Simulation summary

compound, space group, case, theory, remark, result, observed
Ba2RuBO6, Fm-3m, -, v2-sregTM, not the ground state, DOS within ~0.2 eV of E_F 0.162 states/eV per atom; spin polarisation in the vicinity of the Fermi level 61.58 %; largest on-site spin moment 1.693 Bohr magnetons, -
NbVN2, "P3m1, trigonal", -, PET-MAD-S 1.6 (machine-learned potential), -, ΔH_f -1.0 eV per atom, -
Zn3MoN4, Pmn21, -, PBEsol, -, lowest ω_opt(Γ) (< 0 if imaginary) 104.2 cm⁻¹, -
MgCd2ZnO4, R3m, +1.8% shear strain between [0001] and [11-20], HSE06, -, calculated E_g^dir 1.544 eV; elastic strain energy 0.289 meV per atom; τ 0.366 GPa, -
Ba2CdIn2O6, "C2/m, monoclinic", -, PBEsol, -, ΔH_f -1.7 eV per atom, -
Li2Ba2PAs, "P-6m2, hexagonal", -, LDA, -, calculated band-gap energy 0.7 eV, -
CoSi2, "I4/mcm, tetragonal", at 1.5 GPa, PET-OMAD-S (machine-learned potential), -, V/N 12 A^3/atom, CoSi2 (Fm-3m) at ambient pressure: volume 12.87 Å³/atom (diffraction)
La2Zn2AsSbO2, P4mm, +0.8% biaxial strain in the (001) plane, HSE06, -, unit cell dimension a 4.194 angstrom; lattice constant c 9.315 angstrom; density 6.458 g/cm^3; average distance from each atom to its closest neighbor 2.510 angstrom; minimum first-shell distance around Sb 2.716 angstrom; longest Sb bond length in the first coordination shell 2.716 angstrom, -